Within DFT-r2SCAN, a manganese substitutional on nickel in 2H-barium nickelate (No. 194) (1 in 12) is found to have a lattice constant a of 5.655 Å, a lattice constant c of 4.783 Å, a mean distance from the doped site to its 6 nearest neighbours of 1.893 Å and a change in volume per atom of 0.299 %.
Within DFT-HSE06, Tl3OAt (No. 194) is found to have a calculated band gap of 1.78 eV.
the (10-10) Ag2Cr2TiSe6 surface (No. 162) (10.8 Å film) was studied in DFT-PBEsol, where its work function equals 4.99 eV.
A sheet of MnPSe4 (C2/m) (2 layers) was studied in HSE12s, where its density of states within about 0.2 eV of the Fermi level equals 0.367 states/eV per atom, its spin polarisation near the Fermi level equals 16.52 % and its largest spin moment on one atom equals 3.900 μB.
MnHfF6 (No. 225) was studied in PBEsol+U, where its largest spin moment on one atom equals 4.708 μB.
Ti3Nb2Al2 (R-3m) was studied in DFT-HSE06, where its calculated band gap equals 0.00 eV.
A bismuth substitutional on platinum in Cu3Au-type PtNi3 (1 in 8) was studied in DFT-r2SCAN, where its density of states within about 0.4 eV of the Fermi level equals 1.041 states/eV per atom, its spin polarisation near the Fermi level equals -69.28 % and its largest spin moment on one atom equals 0.879 μB.
Within DFT-r2SCAN, HfPt8 (No. 12) is found to have a volume of 15.7 Å³/atom.
A slab model of the (0001) surface of Pt2Au (about 14 Å thick ({111} on the underlying cubic axes)) was studied in DFT (LDA), where its density of states within about 0.2 eV of the Fermi level equals 1.137 states/eV per atom.
The (101) surface of scheelite-type CaMoO4 (I41/a) (9.5 Å film) was studied in HISS, where its calculated band gap equals 6.12 eV. In experiments on bulk CaMoO4 (I41/a), the band gap is 4.76 eV (single crystal, optical absorption edge).
Within DFT-r2SCAN, a neutral hydrogen interstitial in Ba2YAg3Bi4 (No. 115) (30-atom cell) is found to have a largest shift of a host atom of 0.430 Å.
Within LAK, a neutral vacant arsenic site (site 2 of 3) in GaAl5PAs5 (No. 146) (24-atom cell, from the pure elements) (remark: doubtful: it includes the strain energy of another functional's geometry) is found to have a formation energy of 4.20 eV.
PdPt3Ge2 (No. 26) was studied in DFT-HSE06, where its volume equals 15.4 Å³/atom.
Within DFT (LDA), SiBiTe3 (P-31m) is found to have a calculated band gap of 0.35 eV. In experiments on SiBiTe3 (R-3), the band gap is 0.25 eV (infrared absorption edge).
Within SOGGA11, LuScMn3FeC4 (No. 5) is found to have a formation energy of -0.51 eV/atom.
the (100) Ga3N2P surface (No. 44) (10.2 Å film) was studied in DFT-PBEsol, where its ionization energy equals 5.50 eV.
Within r2SCAN+D4, the (0001) Au4Zn surface (No. 166) (11.4 Å film) (remark: doubtful) is found to have a work function of 5.14 eV.
A phosphorus substitutional on sulfur (next to 3 W) in a sheet of TaW2SnS8 (1 in 32) was studied in WC (remark: doubtful: it includes the strain energy of another functional's geometry), where its substitution energy equals 1.72 eV.
Within GAM, a neutral H interstitial in WMo3S6Se2 (Imm2) (24-atom cell) is found to have a calculated gap between filled and empty levels of 0.000 eV.
the (10-10) TiRhP surface (No. 189) (21.5 Å film) was studied in DFT-PBEsol, where its density of states within about 0.2 eV of the Fermi level equals 0.780 states/eV per atom.
Within mBEEF, the (10-10) HfNbCSn surface (No. 186) (8.4 Å film) is found to have a work function of 3.82 eV.
Within N12, the (100) BeHgZn3Te5 surface (No. 44) (6.4 Å film) is found to have an electron affinity of 3.44 eV.
the (11-20) HgZn2S3 surface (No. 156) (5.8 Å film) was studied in DFT-PBEsol, where its calculated smallest direct gap equals 1.766 eV.
Within r2SCAN+rVV10, an arsenic substitutional on selenium (next to 3 Sb) in Ge2Sb4Se3Te5 (No. 8) (1 in 9) is found to have a substitution energy of 0.57 eV.
Ca2MgCo2 (No. 12) was studied in optB88-vdW, where its net magnetic moment equals 0.27 μB/atom.
the (010) wolframite-type magnesium molybdate surface (No. 13) (17.1 Å film) was studied in r2SCAN+D3(BJ)-ATM, where its electron affinity equals 4.09 eV.
Within DFT-HSE06, a chromium substitutional on zinc (site 1 of 2) in 4H-zinc sulfide (1 in 16) (remark: doubtful: it includes the strain energy of another functional's geometry) is found to have a substitution energy of 0.69 eV.
Within HISS, the (110) YAlC surface (No. 63) (9.7 Å film) is found to have a density of states within about 0.2 eV of the Fermi level of 0.362 states/eV per atom.
A neutral H interstitial in CsGaBiH (P3m1) (36-atom cell) was studied in DFT-HSE06, where its calculated gap between filled and empty levels equals 0.000 eV.
Cs4CuBr3 (No. 65) was studied in PET-MAD-S 1.6 (machine-learned potential), where its formation energy equals -1.45 eV/atom.
The (110) surface of Mg3PtAu2 (P4/mmm) (11.2 Å film) was studied in r2SCAN+SOC, where its calculated band gap equals 0.00 eV.
A neutral Ga vacancy (9-fold site) in CoGa5 (I4/mcm) (24-atom cell, Co-rich) was studied in r2SCAN+rVV10, where its formation energy equals 0.46 eV.